Calculated properties

We ran HSE06 on tetragonal ZnGe5As2 (No. 115) and found that its calculated E_gap is 0.2 eV. We ran r²SCAN+rVV10 on cubic BiXeBr3 (No. 214) and found that its calculated E_gap is 3.2 eV. When tetragonal SrLa2Pt3Bi4 (No. 122) is calculated with r2SCAN, the calculated E_gap is 0.0 eV. We ran HSEsol on tetragonal KAu2As (No. 141) and found that its calculated E_gap is 0.9 eV. When Y2ScO3Cl3 (Cmme) is calculated with HSE06, the calculated E_gap is 5.7 eV. We ran PBE on D019 Fe3Ga (No. 194) and found that its calculated E_gap is 0.0 eV. When orthorhombic CsRbLu2O4 (No. 62) is calculated with HSE06, the calculated E_gap is 4.6 eV. We ran r2SCAN on tetragonal SrRuRhAs2 (No. 119) and found that its calculated E_gap is 0.0 eV. When monoclinic Cs3RbTe4 (No. 6) is calculated with HSE06, the calculated E_gap is 1.8 eV. When RbPbBr3 (Pnma) is calculated with PBE, the calculated E_gap is 2.9 eV. When LiTlSnTe2 (P4/nmm) is calculated with HSE06, the calculated E_gap is 0.9 eV. When monoclinic CuNi(TeO3)2 (No. 11) is calculated with HSE06, the calculated E_gap is 2.7 eV. We ran r²SCAN+U on triclinic Fe3V3O10 (No. 1) and found that its calculated E_gap is 1.0 eV. We ran r2SCAN on tetragonal BaRh2Sb2 (No. 129) (no spin) and found that its calculated E_gap is 0.0 eV. We ran HSE06 on orthorhombic Li2CrO3 (No. 70) and found that its calculated E_gap is 2.5 eV. We ran HSE06 with spin-orbit coupling on rhombohedral NaBiHf2O6 (No. 146) and found that its calculated E_gap is 4.2 eV. When monoclinic CsTlOF2 (No. 12) is calculated with HSE06, the calculated E_gap is 4.3 eV. We ran DD-r²SCANH with spin-orbit coupling on rhombohedral KSrCl3 (No. 148) and found that its calculated E_gap is 9.0 eV. We ran PBEsol on Heusler Ni2FeAl and found that its calculated E_gap is 0.0 eV. We ran r2SCAN on Ti7W (Im-3m) and found that its calculated E_gap is 0.0 eV. We ran r2SCAN on Th3Ti2SiO12 (C2/c) and found that its calculated E_gap is 4.1 eV. We ran r²SCAN+U on tetragonal CsKCo2O4 (No. 99) and found that its calculated E_gap is 1.9 eV. In the lab, SiAs (C2/m) shows a band gap of 1.45 eV (powder, diffuse reflectance). We ran HSE06 on monoclinic SiAs (C2/m) and found that its calculated E_gap is 1.5 eV. When InZrF7 (P21) is calculated with PBE, the calculated E_gap is 5.4 eV.